DFT results

La3GeSe2 (C2/m) | BEEF-vdW | V/N: 29.8 Å^3/atom
C2BiO3 (C2/m) | MACE-MPA-0+D3(BJ) (machine-learned potential) | V/N: 14.5 Å^3/atom
post-perovskite MgSiO₃ | rSCAN | V/N: 8.1 Å^3/atom [experiment: MgSiO3 (Pbca): volume 10.41 Å³/atom (diffraction)]
Nb1 Pt1 S6 Sn1 (P3m1, no. 156) | HSE06+D3(BJ) | V/N: 19.0 Å^3/atom
Cl6 Pb1 Tl2 (P3̄m1, no. 164) | PET-OMat-S (machine-learned potential) | V/N: 33.8 Å^3/atom
La2CoNiSe6 (R-3) | AM05 | V/N: 20.5 Å^3/atom
Rb2TeBr4 (I4/mmm) | r2SCAN+SOC | V/N: 39.7 Å^3/atom
chalcopyrite CuGaSe2 (I-42d), +2.25% biaxial strain in the (110) plane | PET-OMat-S+D3(BJ) (machine-learned potential) | V/N: 22.3 Å^3/atom [experiment: unstrained CuGaSe2 (I-42d): volume 21.76 Å³/atom (293 K, diffraction)]
B2 NiAl, -1% uniaxial strain along [110] | r²SCAN | V/N: 11.7 Å^3/atom [experiment: unstrained NiAl (Pm-3m): volume 11.96 Å³/atom (diffraction)]
Cu2 Ni1 W1 (P4mm, no. 99) | MACE-MPA-0 (machine-learned potential) | V/N: 12.8 Å^3/atom
Ca2Rh2Hg (Immm) | PBEsol | V/N: 21.0 Å^3/atom
BaCaZnBi2 (Cmc21) | PET-OMat-S (machine-learned potential) | V/N: 34.1 Å^3/atom
SrCr2C2 (I4/mmm), +0.5% biaxial strain in the (001) plane | r2SCAN+rVV10 | V/N: 14.4 Å^3/atom
As2 Cu2 Nb1 (P3̄m1, no. 164) | r²SCAN | V/N: 16.3 Å^3/atom
InAlPAs (Pmm2), -0.75% uniaxial strain along [001] | rMS-RPBEl | V/N: 24.6 Å^3/atom
ordered YTe₀.₅S₀.₅ (R3m, no. 160) | LDA | V/N: 23.3 Å^3/atom